According to GW (G₀W₀@PBE), TiGeO4 (Cmmm) (+1% isotropic strain within the (010) plane) has a computed lowest direct bandgap of 2.779 eV.

Experimentally, BaTiO3 (P4mm) has a smallest direct gap of 3.05 eV (298 K, optical absorption). According to GW (G₀W₀@LDA), tetragonal BaTiO3 (P4mm) has a computed lowest direct bandgap of 3.807 eV.

According to DFT-PBE, an atomically thin sheet of P (strained +0.8% along both in-plane axes) has a computed lowest direct bandgap of 0.996 eV.

According to GW (G₀W₀@PBE), Li5BiO (F-43m) (at 8 GPa) has a computed lowest direct bandgap of 1.372 eV.

At the DFT (r2SCAN) level, In4YSc3N8 (P3m1) (-2% biaxial strain in the (11-20) plane) shows a computed lowest direct bandgap of 1.190 eV.

In the lab, CeO2 (fluorite, Fm-3m) shows a smallest direct gap of 3.37 eV (powder, diffuse reflectance). At the DFT (r2SCAN) level, CeO2 (cerium oxide) (I41/amd) shows a computed lowest direct bandgap of 2.004 eV.

At the hybrid DFT (HSE06) level, ScInYN3 (scandium indium yttrium nitride) (P-3m1) shows a computed lowest direct bandgap of 2.009 eV.

According to PBE0@PBE, Zn3SiO5 (P4/nmm) has a computed lowest direct bandgap of 4.185 eV.